crystal & symmetry & system & functional & remark & result & measured \\
\hline
W₅Cu & P4/mmm & constrained to the Nb₅Cu lattice & HSE12s & - & D(E) averaged from about 0.2 eV below to about 0.2 eV above E_F 0.486 states/eV per atom & - \\
boron monophosphide & P6̄m2 & ε_[11̄00] = -2%, uniaxial & HISS & - & calculated smallest direct gap 1.427 eV & BP (F-43m): smallest direct gap = 4.25 eV (film, photo- and electroreflectance) \\
RbKCsTiOF5 & Imm2 & - & v2-sregTM & doubtful & electron effective mass m* 6.05 m₀ & - \\
TiGaAl & P4/nmm & - & DFT-PBEsol & - & bulk modulus 112 GPa & - \\
Ti3Sn & P4/mmm & - & DFT-PBEsol & - & D(E) averaged from about 0.2 eV below to about 0.2 eV above E_F 1.458 states/eV per atom; average Fermi velocity 1.942 10⁵ m/s; free-carrier plasma energy averaged over all directions 3.285 eV; in-plane Drude plasma frequency 3.296 eV; bare c-axis plasma frequency ω_p,c 3.265 eV; mean ρ_0 × λ over crystal directions 11.74 10⁻¹⁶ Ω m² & - \\
Sr₂Fe₂OS₂Br₂ & I4/mmm & - & PBEsol+SOC & - & D(E) averaged from about 0.2 eV below to about 0.2 eV above E_F 0.506 states/eV per atom; highest spin moment of any atom 3.402 μB; largest absolute orbital contribution to an atom's magnetic moment 0.058 μB & - \\
zinc fluorotitanate & Fm3̄m & under biaxial strain of +3% in the (001) plane, other dimensions fixed & DFT-PBEsol & - & strain energy E_s 16.35 meV per atom; mean biaxial stress (tension positive) 5.319 GPa & - \\
NaScTi₂O₆ & R3 & - & DFT-PBEsol & - & bulk modulus 149 GPa & - \\
W₅Mo & P4/mmm & constrained to the Nb₅Mo lattice & LDA (VWN) & - & D(E) averaged from about 0.2 eV below to about 0.2 eV above E_F 0.544 states/eV per atom & - \\
Ca2Si3O8 & C2/m & on the lattice of Ca2Ge3O8 & DFT (r2SCAN) & - & average nearest-neighbor distance 1.882 Å; mean distance between the silicon site and the 6 closest atoms 1.870 Å & - \\
BaMgTe₂ & R3̄m & - & DFT-PBEsol & - & Debye temperature Θ_D from the average sound velocity 193.1 K & - \\
Cs₂AuI & R3̄m & - & vdW-DF2 & - & electron effective mass m* 0.40 m₀ & - \\